Simulation summary

| Crystal | Space group | Case | Functional | Remark | Result | observed |
|---|---|---|---|---|---|---|
| KNa3Pt2H4 | P-4m2 | - | DD-r²SCANH | - | theoretical min. direct gap 2.925 eV | - |
| scheelite-type CaMoO4 | I41/a | -2% biaxial strain in the (001) plane | DFT-r2SCAN | - | low-frequency dielectric constant 10.7 | unstrained CaMoO4 (I41/a): static permittivity = 10.8 (ceramic, at microwave frequency) |
| perovskite LaScO$_3$ | - | - | vdW-DF3-opt1 | - | theoretical min. direct gap 4.018 eV | band gap = 6.0 eV (onset of optical conductivity) |
| orthorhombic Be$_2$PN$_3$ | Cmc2$_1$, no. 36 | - | DFT-r2SCAN | - | softest optical mode frequency at q = 0 (negative if unstable) 332.2 1/cm; average ε$_∞$ 4.345; n$_{avg}$ (long-wavelength limit, mean over directions) 2.084 | - |
| In2Ga4N3Sb3 | P3m1 | - | DFT (LDA) | doubtful: it includes the strain energy of another functional's geometry | ΔH$_f$ 0.05 eV atom⁻¹ | - |
| cubic BaFeO$_3$ | Pm$\bar{3}$m, no. 221 | - | BEEF-vdW | - | theoretical energy gap 0.00 eV | - |
| triclinic Na$_2$Al$_2$Se$_3$S | P1, no. 1 | - | DFT-PBEsol | - | K$_0$ 21 GPa | - |
| tetragonal Zn$_2$SiO$_4$ | I$\bar{4}$2d, no. 122 | pressure: 6 GPa | mTASK | - | theoretical min. direct gap 5.040 eV | Zn2SiO4 (willemite, R-3) at ambient pressure: band gap = 5.4 eV |
| NbWAl | Imma | - | DFT (LDA) | - | mean atomic volume 16.0 Å3/atom | - |
| hexagonal TiIrGe | P$\bar{6}$m2, no. 187 | - | DFT-PBEsol | - | elastic Debye temperature θ$_D$ 364.8 K | TiIrGe (Pnma): Debye temperature = 399 K (polycrystal, calorimetric, T^3 term of low-temperature specific heat) |
| Hg3MoN4 | Pmn21 | - | DFT-PBEsol | - | modulus of rigidity (Hill average) 24.66 GPa; Young's modulus E in the Hill approximation 69.08 GPa; Hill-averaged Poisson ratio 0.401; longitudinal wave speed c$_L$ in a polycrystal 3.847 km/s; transverse elastic wave velocity in the polycrystal 1.565 km/s | - |
| rhombohedral ScInO$_3$ | R$\bar{3}$, no. 148 | - | TASK | - | average electron effective mass 0.57 mₑ | - |
| tetragonal MgInCu | P4/nmm, no. 129 | - | DFT-r2SCAN | - | mean atomic volume 18.9 Å3/atom | - |
| rhombohedral RbTlSe | R3m, no. 160 | - | r²SCAN+D3(BJ)-ATM | - | theoretical min. direct gap 1.958 eV | - |
| orthorhombic BeZn$_4$Se$_3$Te$_2$ | Imm2, no. 44 | - | r²SCAN+SOC | - | hole effective mass (harmonic mean over directions) 0.279 mₑ | - |
| tetragonal Ba$_2$RuCuN | P4/mmm, no. 123 | - | DFT-PBEsol | - | c$_{33}$ 309.9 GPa; c$_{44}$ 15.23 GPa; Hill-averaged Poisson ratio 0.296; longitudinal wave speed c$_L$ in a polycrystal 4.067 km/s; transverse elastic wave velocity in the polycrystal 2.189 km/s; elastic Debye temperature θ$_D$ 253.2 K | - |
| tetragonal ScVSi | P4/nmm, no. 129 | - | optB88-vdW | - | electronic DOS in a window of about ±0.4 eV centered on the Fermi energy 0.833 states/eV per atom; spin polarisation in the vicinity of the Fermi level 1.16 %; max. atomic spin moment m$_s$ 0.202 Bohr magnetons | - |
| hexagonal CePdSb | P6$_3$/mmc, no. 194 | - | DFT-r2SCAN | - | net spin moment 0.34 μ_B/atom | CePdSb (hexagonal): saturation moment per atom = 0.4 μB (4.2 K, magnetization isotherm) |
| SrMg2N2 | P-3m1 | - | DFT-r2SCAN | - | lattice thermal conductivity at 300 K, averaged over x, y and z 11.81 W/m·K; basal-plane (⊥ c) lattice thermal conductivity at T = 300 K 13.28 W/m·K; phonon thermal conductivity along the c-axis at 300 K 8.863 W/m·K; isotropic average of the lattice thermal conductivity tensor at 300 K in the absence of isotopic disorder 12.01 W/m·K | - |
| Nb4N4S3O | P1 | - | r²SCAN+D3(BJ)-ATM | - | ΔH$_f$ -1.17 eV atom⁻¹ | - |
| orthorhombic Be$_4$Se$_3$S | Amm2, no. 38 | - | r²SCAN+D3(BJ) | - | ΔH$_f$ -0.94 eV atom⁻¹ | - |
| HgZn3S4 | Cm | at 0.5 GPa | Stillinger-Weber (force field) | - | mean atomic volume 21.0 Å3/atom | - |
| monoclinic BaHfAs$_2$O$_8$ | C2/m, no. 12 | - | DFT-PBEsol | - | mean atomic volume 15.8 Å3/atom | - |
| trigonal In$_4$NAs$_3$ | P3m1, no. 156 | - | PET-MAD-S 1.6 (machine-learned potential) | - | mean atomic volume 24.9 Å3/atom | - |
| monoclinic HgZn$_3$S$_2$Se$_2$ | Pm, no. 6 | - | DFT-HSE06 | - | minimum first-shell coordination distance d$_{min}$ of Zn 2.339 Å; longest Zn bond length in the first coordination shell 2.496 Å | - |
| TiIrRhGa | I-4m2 | - | DFT-PBEsol | - | ΔH$_f$ -0.85 eV atom⁻¹ | - |
| tetragonal Pt$_2$Si | - | [110]–[001] shear strain: +5.4% | DFT-r2SCAN | without LO-TO splitting | highest-frequency Γ mode without LO–TO splitting 363 1/cm | - |
| rhombohedral Sr$_2$ScBiO$_6$ | R$\bar{3}$, no. 148 | - | LC-ωPBE | - | softest optical mode frequency at q = 0 (negative if unstable) -25.84 1/cm | - |
| trigonal LaMnBiO$_6$ | P312, no. 149 | - | DFT (LDA) | not the ground state | max. atomic spin moment m$_s$ 2.755 Bohr magnetons | - |
| tetragonal Ga$_2$SiTe | I$\bar{4}$2d, no. 122 | +2% strain along [001], no Poisson relaxation | DFT-PBEsol | - | strain energy E$_s$ 2.781 meV per atom; stress along the uniaxial loading direction (positive for tension) 1.732 GPa | - |
| RhNi2Mg3 | P4/mmm | - | DFT-r2SCAN | - | ΔH$_f$ -0.23 eV atom⁻¹ | - |
| Cd4Zn2S3Se3 | P3m1 | - | DFT-r2SCAN | - | K$_0$ 59 GPa | - |